Simulation summary

| compound | symmetry | case | theory | remark | result | experiment |
|---|---|---|---|---|---|---|
| ordered ZnS0.25Se0.75 | Pmm2 | - | rev-vdW-DF2 | - | lattice parameter along the a axis 3.616 Å; b-axis lattice constant 3.633 Å; unit cell dimension c 12.66 Å; calculated density 5.298 g/cm³; average nearest-neighbor distance 2.511 Å | - |
| VAl3O6 | R3 | - | PBE | - | lattice parameter along the a axis 4.888 Å; unit cell dimension c 13.30 Å; calculated density 4.125 g/cm³; average nearest-neighbor distance 1.888 Å | - |
| Ta2CrV2N5 | P3m1 | uniaxial [0001] strain of +1% | PBEsol | - | lattice parameter along the a axis 2.809 Å; unit cell dimension c 13.65 Å; calculated density 10.43 g/cm³; average nearest-neighbor distance 2.094 Å; minimum distance from N to its nearest neighbors 2.052 Å; longest N–neighbour distance in the first coordination sphere 2.196 Å | - |
| WMoS2Se2 | Pm | - | PBE+D3(BJ) | - | lattice parameter along the a axis 5.576 Å; b-axis lattice constant 3.219 Å; unit cell dimension c 6.431 Å; calculated density 7.542 g/cm³; average nearest-neighbor distance 2.445 Å; β (conventional cell) 106.8 deg | - |
| Pt2In3Ga | P-4m2 | at 4.5 GPa | PBE | - | lattice parameter along the a axis 4.427 Å; unit cell dimension c 6.299 Å; calculated density 10.82 g/cm³; average nearest-neighbor distance 2.702 Å; minimum distance from Pt to its nearest neighbors 2.672 Å; longest Pt–neighbour distance in the first coordination sphere 2.763 Å | - |
| ordered VSn0.5Ge0.5 | Pmmm | at a pressure of 8 GPa | PBEsol | - | lattice parameter along the a axis 3.395 Å; b-axis lattice constant 3.926 Å; unit cell dimension c 4.482 Å; calculated density 8.151 g/cm³; average nearest-neighbor distance 2.595 Å; minimum distance from V to its nearest neighbors 2.595 Å | - |
| hexagonal GaTe | P63/mmc | - | PBE+D3(BJ) | - | lattice parameter along the a axis 4.077 Å; unit cell dimension c 16.67 Å; calculated density 5.464 g/cm³; average nearest-neighbor distance 2.560 Å | a = 4.06, c = 16.96 Å (GaS type); GaTe (monoclinic, C2/m): density 5.44 g/cm³ |
| CaMnO2 | C2/m | -1.6% biaxial strain in the (001) plane | PBE | - | lattice parameter along the a axis 5.614 Å; b-axis lattice constant 3.249 Å; unit cell dimension c 5.682 Å; calculated density 4.317 g/cm³; average nearest-neighbor distance 2.278 Å; minimum distance from Mn to its nearest neighbors 2.256 Å | - |
| Ba2YInSe5 | Cmc21 | - | r2SCAN | - | lattice parameter along the a axis 4.289 Å; b-axis lattice constant 19.00 Å; unit cell dimension c 13.43 Å; calculated density 5.301 g/cm³; average nearest-neighbor distance 2.812 Å; minimum distance from Ba to its nearest neighbors 3.274 Å | a = 4.252, b = 18.74, c = 13.271 Å (153 K, diffraction, on the paper's own axes) |
| ScCu2GaO4 | P-3m1 | biaxial ε_∥ = -3%, (0001) plane | PBE | - | lattice parameter along the a axis 3.040 Å; unit cell dimension c 11.66 Å; calculated density 5.440 g/cm³; average nearest-neighbor distance 1.903 Å; minimum distance from Ga to its nearest neighbors 2.025 Å; longest Ga–neighbour distance in the first coordination sphere 2.025 Å | - |
| Pb2CoZnS4 | P4/mmm | at a pressure of 1 GPa | PBEsol | - | lattice parameter along the a axis 4.409 Å; unit cell dimension c 9.702 Å; calculated density 5.872 g/cm³; average nearest-neighbor distance 2.354 Å; minimum distance from Zn to its nearest neighbors 2.122 Å; longest Zn–neighbour distance in the first coordination sphere 2.122 Å | - |
| PtAgCuAl | Pmmm | at a pressure of 3 GPa | PBEsol | - | lattice parameter along the a axis 3.568 Å; b-axis lattice constant 3.845 Å; unit cell dimension c 4.065 Å; calculated density 11.72 g/cm³; average nearest-neighbor distance 2.623 Å; minimum distance from Cu to its nearest neighbors 2.623 Å | - |
| LuTbTe2 | R-3m | - | PBEsol | - | lattice parameter along the a axis 4.253 Å; unit cell dimension c 21.14 Å; calculated density 8.860 g/cm³; average nearest-neighbor distance 3.002 Å | - |
| Tm2Hf2V4Si7 | I4/mmm | - | PBE | - | lattice parameter along the a axis 13.48 Å; unit cell dimension c 5.352 Å | - |
| MnPS3 | - | 2D form | PBE | not the ground state | lattice parameter along the a axis 6.086 Å; average nearest-neighbor distance 2.165 Å; thickness t measured between outermost atomic centres 3.249 Å; minimum distance from S to its nearest neighbors 2.052 Å; longest S–neighbour distance in the first coordination sphere 2.052 Å | - |
| ScPb2NbO6 | Pmm2 | uniaxial [010] strain of +0.8% | r2SCAN | - | lattice parameter along the a axis 4.014 Å; b-axis lattice constant 8.153 Å; unit cell dimension c 4.264 Å; calculated density 7.714 g/cm³; average nearest-neighbor distance 2.043 Å; longest Nb–neighbour distance in the first coordination sphere 2.031 Å | - |
| Sc2InP3 | P-6m2 | at a pressure of 5 GPa | r2SCAN | - | lattice parameter along the a axis 3.722 Å; unit cell dimension c 9.505 Å; calculated density 4.335 g/cm³; average nearest-neighbor distance 2.647 Å; average In-site bond length (6 nearest neighbors) 2.716 Å | - |
| AgSb2Au | Cmmm | - | LDA | - | lattice parameter along the a axis 3.072 Å; b-axis lattice constant 5.648 Å; unit cell dimension c 9.924 Å; calculated density 10.58 g/cm³; average nearest-neighbor distance 2.909 Å | - |
| LiTaF3 | P63/mmc | - | PBEsol | - | lattice parameter along the a axis 5.470 Å; unit cell dimension c 6.603 Å; calculated density 4.753 g/cm³; average nearest-neighbor distance 1.874 Å | - |
| Zr3N2 | R3m | - | PBE | - | lattice parameter along the a axis 3.243 Å; unit cell dimension c 24.10 Å; calculated density 6.847 g/cm³; average nearest-neighbor distance 2.271 Å | - |
| ordered SnS1.25Se0.75 | P3m1 | - | PBE+D3(BJ) | - | lattice parameter along the a axis 3.725 Å; unit cell dimension c 23.60 Å; calculated density 5.106 g/cm³; average nearest-neighbor distance 2.631 Å; minimum distance from Se to its nearest neighbors 2.691 Å; longest Se–neighbour distance in the first coordination sphere 2.698 Å | - |
| HfZr2Ti2N5 | R-3m | -1% uniaxial strain along [0001] | PBEsol | - | lattice parameter along the a axis 3.128 Å; unit cell dimension c 37.82 Å; calculated density 8.187 g/cm³; average nearest-neighbor distance 2.184 Å; minimum distance from N to its nearest neighbors 2.142 Å; longest N–neighbour distance in the first coordination sphere 2.273 Å | - |
| Ba2LuNi3O7 | Pmmm | - | PBE+U | - | lattice parameter along the a axis 3.841 Å; b-axis lattice constant 3.962 Å; unit cell dimension c 11.43 Å | - |
| ordered Si3.5Ge1.5C2 | Imm2 | biaxial ε_∥ = -1.5%, (001) plane | PBEsol | - | lattice parameter along the a axis 3.240 Å; b-axis lattice constant 23.61 Å; unit cell dimension c 5.052 Å; calculated density 3.975 g/cm³; average nearest-neighbor distance 2.006 Å; minimum distance from Ge to its nearest neighbors 2.297 Å | - |
| Föppl-structure LiO | - | - | PBE | - | lattice parameter along the a axis 3.159 Å; unit cell dimension c 7.679 Å; calculated density 2.296 g/cm³; average nearest-neighbor distance 1.808 Å; minimum distance from O to its nearest neighbors 1.549 Å; longest O–neighbour distance in the first coordination sphere 1.549 Å | a = 3.183, c = 7.726 Å (diffraction), density 2.36 g/cm³ (hexagonal) |
| GeBi2Te4 | R-3m | at a pressure of 4.5 GPa | rev-vdW-DF2 | - | lattice parameter along the a axis 4.242 Å; unit cell dimension c 39.91 Å; calculated density 8.018 g/cm³; average nearest-neighbor distance 2.988 Å; minimum distance from Te to its nearest neighbors 2.932 Å; longest Te–neighbour distance in the first coordination sphere 3.194 Å | GeBi2Te4 (hexagonal, R-3m) at ambient pressure: a = 4.324, c = 41.38 Å, density 7.54 g/cm³ |
| Li5Mg7Fe4 | R3m | - | PBE | - | lattice parameter along the a axis 9.167 Å; unit cell dimension c 11.24 Å | - |
| HfZrTi2Si4 | Pm | uniaxial [010] strain of +1.5% | PBEsol | - | lattice parameter along the a axis 5.110 Å; b-axis lattice constant 3.752 Å; unit cell dimension c 6.659 Å; calculated density 6.214 g/cm³; average nearest-neighbor distance 2.533 Å; minimum distance from Si to its nearest neighbors 2.433 Å | - |
| Ti2MoCN2 | P-3m1 | +0.8% uniaxial strain along [1-100] | r2SCAN | - | lattice parameter along the a axis 3.033 Å; unit cell dimension c 15.03 Å; calculated density 6.462 g/cm³; average nearest-neighbor distance 2.125 Å; minimum distance from N to its nearest neighbors 2.108 Å; longest N–neighbour distance in the first coordination sphere 2.256 Å | - |
| Li5TaO5 | C2/m | - | PBE | - | lattice parameter along the a axis 9.820 Å; b-axis lattice constant 4.024 Å; unit cell dimension c 5.847 Å; calculated density 4.486 g/cm³; average nearest-neighbor distance 1.974 Å; β (conventional cell) 108.7 deg | - |
| Fe3Co2Ni | Cmmm | uniaxial [010] strain of -1.5% | PBE | - | lattice parameter along the a axis 3.867 Å; b-axis lattice constant 11.52 Å; unit cell dimension c 3.081 Å; calculated density 8.327 g/cm³; average nearest-neighbor distance 2.456 Å; minimum distance from Co to its nearest neighbors 2.441 Å | - |
| ordered CdSe0.2Te0.8 | I4/mmm | - | PBEsol | - | lattice parameter along the a axis 4.192 Å; unit cell dimension c 29.78 Å; calculated density 7.307 g/cm³; average nearest-neighbor distance 2.902 Å; minimum distance from Cd to its nearest neighbors 2.798 Å; longest Cd–neighbour distance in the first coordination sphere 3.097 Å | - |